Computed values

DFT-r2SCAN gives ScRu3Au (Pbcm) a volume of 15.7 Å³/atom.
DFT-r2SCAN gives triclinic Fe₃N₃H₂ (P1̄) a volume of 10.5 Å³/atom.
DFT-r2SCAN gives monoclinic CuIrO₄ (P2₁/c) a volume of 10.2 Å³/atom.
r2SCAN+rVV10 gives rhombohedral CoTe₂ (R3̄m) a volume of 24.9 Å³/atom. As measured, CoTe2 (Pnnm) has a volume of 21.60 Å³/atom (diffraction).
DFT-r2SCAN predicts that La2PtGe (P21/m) has a volume of 26.7 Å³/atom.
DFT-r2SCAN predicts that cubic Rh₃B₇O₁₃Br (F4̄3c) has a volume of 9.3 Å³/atom.
DFT-r2SCAN gives Cu3Zn3In (R-3m) a volume of 14.9 Å³/atom.
r2SCAN+rVV10 gives BiInNbTe5 (P63mc) a volume of 31.5 Å³/atom.
DFT-r2SCAN gives tetragonal CaAu₃BiF₂ (P4/nmm) a volume of 19.3 Å³/atom.
DFT-HSE06 gives hexagonal BaFe₂O₄ (P6₃22) a volume of 16.3 Å³/atom. In the lab, BaFe2O4 (Cmc21) shows a volume of 15.40 Å³/atom (diffraction).
r2SCAN+U+rVV10 gives trigonal Pb₂TiO₃ (P3̄) a volume of 18.2 Å³/atom.
DFT-r2SCAN gives Ag4CdFe2HfO8 (C2/m) a volume of 13.7 Å³/atom.
DFT-r2SCAN predicts that orthorhombic SrCuF₄ (Pnma) has a volume of 13.2 Å³/atom. When SrCuF4 (I4/mcm) is measured, the volume is 14.16 Å³/atom (diffraction).
DFT-r2SCAN gives Mo5O14Cl2 (Cm) a volume of 15.5 Å³/atom.
DFT-r2SCAN gives NiCu6Sn (Pmmn) a volume of 12.8 Å³/atom.
r2SCAN+rVV10 gives orthorhombic YZr₂Te₃ (Amm2) a volume of 25.6 Å³/atom.
r2SCAN+rVV10 gives tetragonal Zn₃Fe₂In₄Te₁₂ (I4̄2m) a volume of 31.9 Å³/atom.
r2SCAN+rVV10 gives triclinic BiNb₂O₇ (P1̄) a volume of 12.6 Å³/atom.
r2SCAN+U gives Fe7Mo3O18 (P42/mcm) a volume of 11.8 Å³/atom.
DFT-r2SCAN gives Cs2NaAlF6 (Fm-3m) a volume of 15.9 Å³/atom. Measurements on Cs2NaAlF6 (R-3m) find a volume of 16.46 Å³/atom (diffraction).
r2SCAN+rVV10 predicts that WNi3P4 (P-6m2) has a volume of 12.9 Å³/atom.
DFT-r2SCAN gives orthorhombic Y₇B (Pmma) a volume of 29.8 Å³/atom.
DFT-r2SCAN predicts that orthorhombic ScAsS (Pnma) has a volume of 18.2 Å³/atom.
DFT-r2SCAN predicts that rhombohedral Li₂Nb₃O₃ (R3̄m) has a volume of 11.2 Å³/atom.
r2SCAN+U gives orthorhombic CuSiO₃ (Pnma) a volume of 10.3 Å³/atom. As measured, CuSiO3 (R-3) has a volume of 15.50 Å³/atom (diffraction).
DFT-r2SCAN gives trigonal Au₃Ru₂Mo₃O₁₅ (P3) a volume of 12.7 Å³/atom.
DFT-HSE06 gives monoclinic Mo₃O₅ (C2/c) a volume of 11.0 Å³/atom.
r2SCAN+rVV10 predicts that monoclinic Hg₂Zn₃O₅ (P2₁) has a volume of 13.2 Å³/atom.
r2SCAN+U gives CaFeScO4 (P21/c) a volume of 11.2 Å³/atom.
r2SCAN+U gives tetragonal Mg₁₁Mn₇V₆O₂₄ (P4̄m2) a volume of 10.0 Å³/atom.
DFT-HSE06 gives orthorhombic Fe₂GeO₅ (Pnnm) a volume of 12.8 Å³/atom.
DFT-r2SCAN gives NaLuGe (Pnma) a volume of 25.3 Å³/atom.